| Formula | Symmetry | System | Functional | Remark | Result | measured |
|---|---|---|---|---|---|---|
| Zn2In2O5 | R3m | (11-20) surface, 6.9 Å film | N12 | doubtful: it includes the strain energy of another functional's geometry | surface energy 0.8 J/m2 | - |
| ordered Hf0.5Ti0.5NiSi | Pmn2_1, No. 31 | - | SevenNet-0 (machine-learned potential) | - | average volume per atom 14 A^3/atom | - |
| thorium chromium sulfide ThCrS3 | Pnma, No. 62 | (100)-oriented surface, 10.6 Å slab | PBEsol | not the ground state | electron work function 4.4 eV | - |
| Pt4Ag5 intermetallic | I4/mmm, No. 139 | - | EAM (force field) | - | average volume per atom 16 A^3/atom | - |
| magnesium ruthenium oxide MgRuO4 | I4_1/a, No. 88 | - | TASK | - | magnetic moment per atom 0.3 μB/atom | - |
| Y5Sc4In4 intermetallic | I4/m, No. 87 | - | HSE06 | - | density of states within about 0.4 eV of the Fermi energy 0.680 states/eV per atom | - |
| Na2LaSbTe4 | P2/m, No. 10 | neutral antisite La on the Sb sublattice (La_Sb), 32-site supercell, all Δμ = 0 relative to the elemental phases | MACE-MPA-0 (machine-learned potential) | - | E_form -3.9 eV | - |
| V15W intermetallic | Cmmm, No. 65 | vanadium-site Ti (Ti_V) (site 4 of 7), 3.33% Ti substitution | PBEsol | - | density of states within about 0.4 eV of the Fermi energy 1.559 states/eV per atom | - |
| Ag5Cu4 intermetallic | P31m, No. 157 | (10-10)-oriented surface, 16.5 Å slab | r2SCAN+D3(BJ) | - | surface energy 1.6 J/m2 | - |
| shandite-type Pd3Pb2Se2 | - | neutral native Pb interstitial (Pb_i), 28-atom simulation cell | r2SCAN | - | density of states within about 0.4 eV of the Fermi energy 0.262 states/eV per atom | - |
| RuFeIrSi | F-43m | - | HSE06 | - | theoretical bandgap energy 0.0 eV | - |
| TlSbO3 | R-3 | Cl substituting for O, 1 in 18 | TASK | - | total spin moment per cell 0.998 Bohr magnetons; maximum atom-resolved spin moment 0.297 Bohr magnetons | - |
| LiCaSn intermetallic | P-6m2, No. 187 | - | PBEsol | - | formation energy per atom -0.6 eV per atom | - |
| CdInSbSe | R3m | (11-20) surface, 11.2 Å film | HSEsol | - | theoretical smallest direct gap 1.396 eV | - |
| monoclinic Ba2BiSbO6 | - | - | r2SCAN | - | threshold energy for strong absorption (10 per micrometer) 3.287 eV; spectral reflectance at 589 nm 16.05 %; index of refraction at 589 nm 2.337; extinction coefficient at 589 nm 0.000; index of refraction at 193 nm 2.190; extinction coefficient at 193 nm 0.850 | - |
| CdAlAsSe | R3m, No. 160 | Al-site Sn (Sn_Al), 1 in every 7 substituted | HSE06 | - | substitution energy 2.1 eV | - |
| cesium thallium manganese chloride Cs2TlMnCl6 | Fm-3m, No. 225 | - | r2SCAN | - | elastic tensor component C44 8.33 GPa; maximum atom-resolved spin moment 4.055 Bohr magnetons; Voigt-Reuss-Hill Poisson ratio ν_VRH 0.329; longitudinal sound speed in the polycrystalline material 2.983 km/s; polycrystalline transverse sound velocity 1.505 km/s; θD^el 160.7 K | - |
| Ta2W3 intermetallic | P4/mmm, No. 123 | - | r2SCAN | - | density of states within about 0.4 eV of the Fermi energy 0.581 states/eV per atom | - |
| YbPb3 | - | (111) film, about 8 Å thick | HISS | - | electron work function 3.7 eV | - |
| Mg3Ir2PdIn3 intermetallic | - | (10-10) slab, thickness t ≈ 13 Å (ordered-cell indices) | SOGGA | - | electron work function 4.1 eV | - |
| Pt5In2 intermetallic | Cccm, No. 66 | (010)-oriented surface, 12.2 Å slab | r2SCAN | - | mean nearest-neighbour (NN) spacing 2.669 Å; separation of the film's two opposite outermost atomic planes 11.20 Å; minimum interatomic distance 2.624 Å | - |
| magnesium lanthanum germanide MgLa2Ge2 | P4/mbm, No. 127 | - | r2SCAN | - | lattice parameter a 7.614 Å; c 4.510 Å | a = 7.591, c = 4.486 Å (powder X-ray diffraction) |
| fluorite-type CoSi2 | - | Si-site Pd (Pd_Si), 1 in every 32 substituted | HSE06 | - | density of states within about 0.4 eV of the Fermi energy 0.290 states/eV per atom | - |
| zirconium gold carbide Zr2AuC | P6_3/mmc, No. 194 | - | SOGGA | - | density of states within about 0.4 eV of the Fermi energy 0.710 states/eV per atom | - |